Q: What does PBEsol give for a (0 0 1)-oriented CoPt surface [P2/m] (19.4 Å film)?
A: The workfunction is 5.4 eV.

Q: What does PW91 give for the (11-20) surface of CsKBr2 [R-3m] (9.9 Å film)?
A: The ionization potential (IP) is 5.5 eV.

Q: What does MACE-MPA-0 (machine-learned potential) give for Sc3S2N [Immm]?
A: The E_form is -1.8 eV atom⁻¹.

Q: What does r2SCAN+D3(BJ) give for a sheet of WMoSe4 [C2/m] (2 layers)?
A: The computed minimum direct energy gap is 1.522 eV.
Experimentally, bulk WMoSe4 (alloy, P63/mmc) has a smallest direct gap of 1.6 eV (80 K, reflectance).

Q: What does PBE give for Mg2SnPCl3 [P4/mmm]?
A: The electronic DOS in a window of about ±0.4 eV centered on the Fermi energy is 0.116 states/eV per atom.

Q: What does PBE give for a substitutional vanadium impurity at the Ta site in ordered Ta0.25Nb0.75 [Fm-3m] (1 in 8) (remark: doubtful)?
A: The electronic DOS in a window of about ±0.4 eV centered on the Fermi energy is 1.395 states/eV per atom.

Task: estimate the PBEsol result for the (11-20) surface of Si2CGe [R3m] (7.0 Å film).
Answer: workfunction 4.7 eV

Q: What does PBEsol give for the (010) surface of Pb2STe [C2/m] (4.4 Å film)?
A: The surface energy γ is 0.2 J/m².

Q: What does rSCAN give for a 2D slab of GeSb2S2Te2 [R3m] (1 layer) (remark: doubtful)?
A: The ionization potential (IP) is 4.5 eV.

Task: estimate the PBEsol result for the (100) surface of epsilon-Cu3Sn [Pmmn] (8.5 Å film).
Answer: surface energy γ 1.1 J/m²

Task: estimate the PBE result for a (0 1 0)-oriented ScVB2 surface [P21/m] (7.6 Å film).
Answer: electronic DOS in a window of about ±0.2 eV centered on the Fermi energy 0.727 states/eV per atom

Task: estimate the MACE-MPA-0 (machine-learned potential) result for Sc3AlGa2N6 [C2/m].
Answer: Hill shear modulus 108.0 GPa, Hill Young's modulus EH 269.2 GPa, Γ-point frequency of the computational cell's topmost phonon branch 573.2 cm⁻¹ and ΔE_mix vs. P4/mmm ScAlN2 and P4/mmm ScGaN2 -4.261 meV atom⁻¹

Q: What does PBE give for Sc2Ge4TaNbO16 [C2]?
A: The electron effective mass is 2.80 m₀.

Task: estimate the rSCAN result for MgZn5O6 [Cm] (remark: doubtful: it includes the strain energy of another functional's geometry).
Answer: E_form -1.9 eV atom⁻¹

Task: estimate the r2SCAN+D3(BJ) result for Hf substituting for Zr in ZrTiS3Se [P3m1] (1 in 4).
Answer: substitutional energy -0.1 eV

Task: estimate the PBEsol result for the (010) surface of Ga3Al2As2Sb3 [Cm] (4.2 Å film).
Answer: average nearest-neighbour interatomic distance 2.475 Å, separation of the film's two opposite outermost atomic planes 3.138 Å and min. internuclear distance 2.399 Å

Q: What does PBEsol give for a neutral Cr-on-Mn antisite in MnCr2O4 [I41md] (28-atom cell, from the pure elements) (remark: doubtful)?
A: The defect formation energy is 0.7 eV.

Task: estimate the PBE result for a (0001)-oriented corundum-type Ga2O3 surface (4.5 Å film).
Answer: computed minimum direct energy gap 2.525 eV
Measurements on bulk Ga2O3 (α (corundum), R-3c) find a smallest direct gap of 5.3 eV.

Q: What does r2SCAN give for the (110) surface of Heusler Co2MnGa [Fm-3m] (8.0 Å film)?
A: The electronic DOS in a window of about ±0.2 eV centered on the Fermi energy is 0.766 states/eV per atom, the spin polarization ratio near the Fermi energy is -27.63 % and the maximum site-projected spin moment is 3.466 Bohr magnetons.

Q: What does LDA give for a (11-20)-oriented AlBN2 surface [P3m1] (7.1 Å film)?
A: The computed band-gap energy is 2.5 eV.

Task: estimate the PBEsol result for a neutral Ga-on-In antisite in InGa2AlP4 [P-4m2] (32-atom cell, from the pure elements).
Answer: defect formation energy -0.5 eV

Q: What does SCAN give for a (0 1 0)-oriented WMoGeSi3 surface [Amm2] (9.1 Å film) (remark: doubtful: it includes the strain energy of another functional's geometry)?
A: The surface energy γ is 2.3 J/m².

Task: estimate the PBEsol result for a (10-10)-oriented ordered Hf0.5Zr0.5C surface [R-3m] (3.8 Å film).
Answer: ionization potential (IP) 3.6 eV

Task: estimate the WC result for Au substituting for Ru in RuB2 [Pmmn] (1 in 8).
Answer: electronic DOS in a window of about ±0.4 eV centered on the Fermi energy 0.356 states/eV per atom